1. LiSbTeO6 (P-31c): HSE06 theoretical E$_{g}$ 4.33 eV
2. ZnTe (P6222): r2SCAN+rVV10 mean atomic volume 25.5 Å^3/atom; vs experiment: ZnTe (F-43m): volume = 28.22 Å³/atom (diffraction)